Compound	Space group	Functional	Remark	Result	measured
B1 lead(II) selenide	-	HSE06+D3	-	ε$_{inf}$ 17.8	electronic permittivity = 25 (optical frequency)
pseudo-hollandite Cr$_{5}$TlSe$_{8}$	-	optB88-vdW	-	E$_{f}$ -0.6 eV per atom	-
crednerite MnCuO$_{2}$	-	revTPSS	-	local spin moment on Mn 3.14 Bohr magnetons	ordered moment = 3.03 μB (for Mn, roughly, at 4 K, by neutron diffraction, on a powder)
pyrite-type silicon diphosphide	#205	r2SCAN+rVV10	-	volume per atom 16 Å3/atom	volume = 15.28 Å³/atom (diffraction)
aluminium nitride	#216	BLYP	-	zone-center TO phonon frequency 623 cm⁻¹	zone-centre TO phonon = 655 cm⁻¹ (zincblende)
Ga$_{3}$Nd$_{3}$Ge$_{2}$O$_{10}$S$_{3}$	#190	DFT (r2SCAN)	-	volume per atom 15 Å3/atom	-
KCu3S2	C2/m	LAK	-	calculated smallest direct gap 1.01 eV	band gap = 1.46 eV (powder, UV-vis absorption)
NiYSi$_{3}$	#65	DFT (PBE)	-	lattice parameter a 3.940 Å; unit-cell parameter b 21.041 Å; length of lattice vector c 3.964 Å	a = 3.93, b = 21.021, c = 3.96 Å (single crystal, single-crystal X-ray diffraction, on the paper's own axes)
fluorite thorium oxide	-	PBEsol, at 300 K with vibrations, on the crystal relaxed again in that	-	volume per atom 14 Å3/atom	volume = 14.63 Å³/atom (diffraction)
ScOs2	P63/mmc	revTPSS	-	net spin moment 0.0 μ_B/atom	-
barium zinc diphosphate	#2	DFT-LDA	of the electrons alone, at long wavelengths	n 1.76; birefringence 0.0509	-
perovskite potassium magnesium trifluoride	#221	DFT-LDA	-	NAC-corrected ω$_{max}$ at Γ 595 cm⁻¹	-